First-principles data

DFT-PBEsol predicts that a Mn substitutional on Ru (Mn_Ru) (14-fold site) in Ru₆GeSi₅ (Pmmm, orthorhombic) (1 out of 12) has a substitution energy of 0.48 eV. r2SCAN+rVV10 gives FePt₄Ni₄ (100) (I4/mmm, tetragonal) (7.8 Å slab) a surface energy γ of 2.76 J m⁻². DFT-r2SCAN predicts that Ni substituting for Fe (next to 2 Fe and 10 Pt) in Fe3Pt5 (P2/m) (1 in 12) has a substitution energy of 0.60 eV. DFT (LDA) gives CaMgPt₂Al₂ (10-10) (P-3m1, trigonal) (15.2 Å slab) (remark: doubtful: it includes the strain energy of another functional's geometry) a surface energy γ of 1.82 J m⁻². optB88-vdW gives InGa₂P₂Sb (010) (Imm2, orthorhombic) (10.3 Å slab) a computed bandgap of 0.16 eV. Measurements on Li2S (Fm-3m) find a volume of 15.62 Å³/atom (diffraction). DFT-r2SCAN predicts that cubic Li₂S has a volume of 15.3 Å^3/atom. DFT-r2SCAN predicts that SnPbSb₂O₄Cl₂ (Amm2, orthorhombic) (remark: doubtful: it includes the strain energy of another functional's geometry) has a formation energy referenced to the Cmcm phases of PbSbO₂Cl and SnSbO₂Cl of -2.607 meV per atom. DFT (LDA) gives VPd₂Cu (P4/mmm, tetragonal) a density of states within about 0.2 eV of the Fermi energy of 0.903 states/eV per atom. DFT-r2SCAN predicts that a neutral Cs vacancy in CsBeBr3 (C2/m) (40-atom cell, from the pure elements) has a defect formation enthalpy ΔHf of 5.57 eV. BEEF-vdW predicts that a neutral N interstitial in Zr4AsN2S (P-6m2) (32-atom cell) has a density of states within about 0.4 eV of the Fermi energy of 0.392 states/eV per atom. DFT-r2SCAN predicts that a (100) film of BaRh2GeP (about 8 Å thick, with Ir for the outermost Rh) has a workfunction of 3.96 eV. DFT-PBEsol gives the (10-10) surface of Ca3NiAl3Si2 (P-62m) (5.9 Å film) a computed bandgap of 0.00 eV.